First-principles data

Formula, Symmetry, Case, Functional, Remark, Result, lab value
monoclinic ordered In₀.₄Ga₀.₆As, C2, [100] axis strained uniaxially by -3.6%, PBE+D3, -, energy difference ΔE with respect to the unstrained lattice 7.325 meV/atom; stress along the uniaxial loading direction (positive for tension) -2.651 GPa, -
Fe2Co3Pd3, Fmmm, -, PBEsol, -, mean density of states in a window of roughly ±0.2 eV centred on EF 0.829 states/eV per atom; spin polarisation near the Fermi level -67.74 %; arithmetic mean of the Voigt and Reuss shear moduli 97.58 GPa; Hill-averaged Young's modulus 253.0 GPa; maximum local spin moment 2.902 μB, -
orthorhombic PdNiSi₂, Pmn2₁, [001] axis strained uniaxially by +1%, PBEsol, "doubtful: the average over energy may be far from the value at the Fermi level itself, and can even change the other way", mean density of states in a window of roughly ±0.2 eV centred on EF 0.297 states/eV per atom, -
trigonal ordered GaSe₀.₆₂₅S₀.₃₇₅, P3m1, -, MACE-MPA-0+D3(BJ) (machine-learned potential), -, arithmetic mean of the Voigt and Reuss shear moduli 21.92 GPa; Hill-averaged Young's modulus 55.26 GPa; elastic modulus C11 100.8 GPa; elastic modulus C12 31.42 GPa; elastic modulus C13 12.97 GPa; elastic modulus C33 52.91 GPa, -
cubic perovskite potassium nickel trifluoride, Pm3̄m, "+1.5% (001) biaxial strain, out-of-plane dimension fixed", MACE-MPA-0 (machine-learned potential), not the ground state, energy difference ΔE with respect to the unstrained lattice 2.828 meV/atom; mean biaxial stress (tension positive) 2.138 GPa, -
cubic ordered Hf₀.₇₅Zr₀.₂₅N, Pm3̄m, -, PBEsol, -, mean density of states in a window of roughly ±0.2 eV centred on EF 0.316 states/eV per atom, -
tetragonal ordered In₀.₅Al₀.₅P, P4̄m2, constrained to the GaAlP₂ lattice, r2SCAN, -, B0 126 GPa, -
GaAl2BSb4, Pm, -, PBE, -, first-shell ⟨d⟩ at the Sb site 2.564 Å, -
carbon, -, "free-standing 2D crystal, uniaxial ΔL/L0 = +4% along the in-plane direction orthogonal to a shortest lattice vector", CHGNet 0.3.0 (machine-learned potential), -, frequency of the lowest Γ-point optical mode (negative values denote imaginary frequencies) 480.5 1/cm, -
trigonal AuCu₉Ga₂, P3m1, -, PBE, doubtful, mass per unit volume 9.314 g/cm^3, -
orthorhombic NaMnSb₄, Pnma, -, PBE, -, lattice parameter along the a axis 10.31 Å; unit cell dimension b 4.095 Å; unit-cell parameter c 16.01 Å, -
GeBi₂Te₄, -, "free-standing 2D crystal, +2% uniaxial strain along the shortest lattice vector, other dimensions fixed", PBEsol, -, ⟨dNN⟩ 3.002 Å; vertical distance between the top and bottom atoms 10.83 Å; d_min(Te–first shell) 2.969 Å; maximum first-shell bond length around tellurium 3.241 Å, -
orthorhombic ordered Mg₀.₆Zn₀.₄Se, Immm, -, PBE+D3(BJ), doubtful, hole effective mass mh* harmonically averaged over directions 0.452 m₀, -
hcp thallium metal, -, -, PBE, -, Debye characteristic temperature from elastic data 74.52 K, "Debye temperature 94 K (hcp, calorimetric)"
TiSn3O8, I-42m, -, PW91, -, electron band mass 0.34 m₀, -
cubic calcium metatantalate, Fm3̄m, -, PBE, -, lattice parameter along the a axis 7.935 Å; mass per unit volume 6.620 g/cm^3; ⟨dNN⟩ 2.075 Å, -
rhombohedral ordered HTa₀.₅Nb₀.₅O₃, R3̄, -, PBEsol, -, frequency of the lowest Γ-point optical mode (negative values denote imaginary frequencies) -1417 1/cm; average ε∞ 7.292; n∞ (orientational average) 2.700; optical anisotropy Δn (ne − no) -0.018, -
orthorhombic ScTaO₂, Pnnm, "+1% (100) biaxial strain, out-of-plane dimension fixed", PBEsol, -, ⟨dNN⟩ 2.253 Å; d_min(O–first shell) 2.253 Å; maximum first-shell bond length around oxygen 2.258 Å, -
CdI2-type magnesium dichloride, -, +0.5% equibiaxial strain in (0001), HSE06@PBE, -, computed lowest direct bandgap 6.862 eV, unstrained MgCl2 (R-3m): band gap 9.2 eV
cubic strontium hafnate, Pm3̄m, -, PBEsol, -, B0 176 GPa, -
rhombohedral ordered Cd₀.₂₅Zn₀.₇₅S₀.₇₅Se₀.₂₅, R3m, +2% equibiaxial strain in (0001), PBEsol, doubtful, average ε∞ 6.579; n∞ (orientational average) 2.565, -
rhombohedral Bi₂RuFeO₆, R3, -, PBE, -, mean density of states in a window of roughly ±0.2 eV centred on EF 0.729 states/eV per atom; spin polarisation near the Fermi level 28.66 %; maximum local spin moment 3.682 μB, -
ScGaAl2N4, P4mm, "-3% uniaxial strain along [100], other dimensions held", PBE, doubtful, average ε∞ 9.639; n∞ (orientational average) 3.105, -
CuPt-ordered In₀.₅Ga₀.₅P, -, +2% equibiaxial strain in (0001), PET-OMAD-S (machine-learned potential), -, frequency of the lowest Γ-point optical mode (negative values denote imaginary frequencies) 62.31 1/cm, -
CuCrO2, C2/m, -, PBE, -, highest Γ-point phonon frequency of the simulation cell 650.0 1/cm; maximum local spin moment 2.340 μB, "CuCrO2 (R-3m): ordered moment 2.8 μB (single crystal, for Cr, 5 K, neutron diffraction)"
tetragonal PTO, P4mm, -, GLLB-SC, -, computed VBM–CBM gap 2.98 eV, -
tetragonal ordered InP₀.₅As₀.₅, P4̄m2, -0.8% equibiaxial strain in (110), PET-MAD-S 1.6+D3(BJ) (machine-learned potential), -, energy difference ΔE with respect to the unstrained lattice 0.814 meV/atom; mean biaxial stress (tension positive) -0.602 GPa, -
WSSe, -, sheet, HSE06@PBE, -, computed lowest direct bandgap 2.264 eV, -
orthorhombic Ca₂MgCr₂O₇, Cmc2₁, -, PBE+U, -, "computed lowest unoccupied minus highest occupied band energy on the Brillouin-zone sampling grid (can exceed the band gap, 0 if smaller than 0.1 eV) 1.05 eV", -
ScPb2SbO6, P4/mmm, +2.4% biaxial strain in the (100) plane, MACE-MPA-0 (machine-learned potential), -, energy difference ΔE with respect to the unstrained lattice 12.40 meV/atom; mean biaxial stress (tension positive) 5.757 GPa, -
MoSSe, -, "sheet, +2% biaxial strain in its plane", r2SCAN, -, "hole effective mass mh* harmonically averaged over directions 2.058 m₀; energy difference ΔE with respect to the unstrained lattice 11.80 meV/atom; average in-plane stress σ2D (+ tensile, − compressive) 2.975 N/m", -
defect chalcopyrite HgGa2Se4, I-4, -, MS2, -, computed VBM–CBM gap 1.36 eV, "band gap 1.95 eV (300 K, unpolarized, optical absorption)"